Computed values

DFT (PBEsol) predicts that the (11-20) surface of HfWN2 [P-6m2] (4.4 Å film) has a mean nearest-neighbour distance of 2.087 angstrom, a distance between the top and bottom atomic planes of the slab of 2.948 angstrom and a shortest interatomic distance d_min of 2.016 angstrom.
DFT (PBEsol) gives a neutral Na interstitial in NaCuO2 [Cmcm] (32-atom cell, from the pure elements) (remark: doubtful) an E_f of -1.38 eV.
DFT-LDA predicts that the (101) surface of epsilon-TiH2 [I4/mmm] (5.0 Å film) has a theoretical VBM–CBM gap of 0.00 eV. Experiment gives bulk TiH2 (Fm-3m) a band gap of 0 eV (metallic, no gap).
PET-OMat-S (machine-learned potential) predicts that the neutral As vacancy in ordered CaInSb0.25As0.75 [R3m] (24 atoms per supercell, pure elements as reference) has an E_f of 2.25 eV.
DFT (PBE) predicts that neutral In on the Al site in ordered In0.5Al0.5As0.5Sb0.5 [R3m] (28-site supercell) has a DOS within ~0.4 eV of E_F of 0.069 states/eV per atom.
DFT (PBE) gives Al2Ge2O7(001) [C2/c] (d_slab = 13.7 Å) an EA of 4.44 eV.
DFT (PBEsol) gives Bi2O2Te [I4/mmm] a DOS within ~0.2 eV of E_F of 0.058 states/eV per atom.
DFT (r2SCAN) gives the neutral Si vacancy in PbSi4C5 [I-4] (30-site supercell) (remark: doubtful: the moment doesn't fit the electron count, so bands are partly filled on this k-mesh) a total spin moment per cell of 2.742 μ_B and a highest spin magnetic moment among all atomic sites of 0.365 μ_B.
DFT (r2SCAN) gives Co2MnWP2 [Pmn21] a DOS within ~0.4 eV of E_F of 0.459 states/eV per atom, a spin polarization near the Fermi level of -3.83 % and a highest spin magnetic moment among all atomic sites of 3.232 μ_B.
PET-OMat-S (machine-learned potential) predicts that TlSbPBr [R3m] has a G_VRH of 11.21 GPa, a modulus of elasticity (Hill average) of 29.25 GPa, a second-order elastic constant C11 of 49.15 GPa, a second-order elastic constant C12 of 16.97 GPa, a second-order elastic constant C13 of 18.89 GPa and a second-order elastic constant C33 of 26.74 GPa.
PBE+D4 gives AlGaCu(110) [F-43m] (d_slab = 6.1 Å) (remark: doubtful) a DOS within ~0.2 eV of E_F of 0.385 states/eV per atom.
r²SCAN+D4 gives a neutral interstitial O atom in AlCl3 [C2/m] (biaxially strained by -1.5% in the (001) plane, supercell of 32 atoms, aluminum-rich) (remark: doubtful: it includes the strain energy of another functional's geometry) an E_f of -0.02 eV.
DFT-LDA gives an Al-on-Si substitution (site 3 of 3) in moissanite-6H (SiC) (on 1 of 24 sublattice sites) (remark: doubtful: it includes the strain energy of another functional's geometry) a substitution energy of 1.77 eV.
DFT (PBE) predicts that a (11-20)-oriented film of BiMg (thickness: approx. 9 Å) has a DOS within ~0.2 eV of E_F of 0.355 states/eV per atom.
SCAN gives a (100)-oriented film of Ga2O3 (thickness: approx. 12 Å) an ionization potential of 7.40 eV.
HSE06@PBE gives neutral Si on the Ge site in ordered Ge0.5Si0.5O2 [Pc] (24-site supercell) a theoretical largest E_g near the Fermi energy of 6.152 eV and a theoretical ε(lowest unoccupied) − ε(highest occupied) of 6.152 eV.
hybrid DFT (HSE06) predicts that BiScSb2Se3Te3 [Pm] has a theoretical VBM–CBM gap of 0.97 eV.
PBE+D3(BJ) predicts that a 2D form of Ge2RhVTe6 [R3] (2 layers thick) has a DOS within ~0.2 eV of E_F of 0.468 states/eV per atom, a spin polarization near the Fermi level of 86.90 % and a highest spin magnetic moment among all atomic sites of 1.937 μ_B.
DFT (PBE) gives a Sb-on-Ge substitution (next to 1 C) in Ge2SiC [P3m1] (on 1 of 18 sublattice sites) a lattice constant a of 3.621 angstrom, a c of 6.113 angstrom, a mean dopant–nearest-neighbour distance of 2.194 angstrom and a volumetric strain based on volume per atom of 1.861 %.
DFT-LDA predicts that ordered W0.5Mo0.5(010) [Cmmm] (d_slab = 9.0 Å) has a theoretical VBM–CBM gap of 0.00 eV.
SevenNet-l3i5 (machine-learned potential) gives HfNb3N4 [Pm-3m] a ΔE_f of -1.15 eV/atom.
DFT (r2SCAN) predicts that In3Ga2Al3N8 [Pm] has a theoretical largest E_g near the Fermi energy of 1.553 eV and a theoretical ε(lowest unoccupied) − ε(highest occupied) of 1.553 eV.
DFT (PBEsol) predicts that a neutral As vacancy (next to 1 Al and 3 Ga) in CuPt-ordered GaAlAs2 [R3m] (28-atom cell, from the pure elements) has an E_f of 3.44 eV.
DFT (PBE) gives the (100) surface of Ni2GeSi [P21] (9.2 Å film) (remark: doubtful: it includes the strain energy of another functional's geometry) an E_surf of 0.56 J m-2.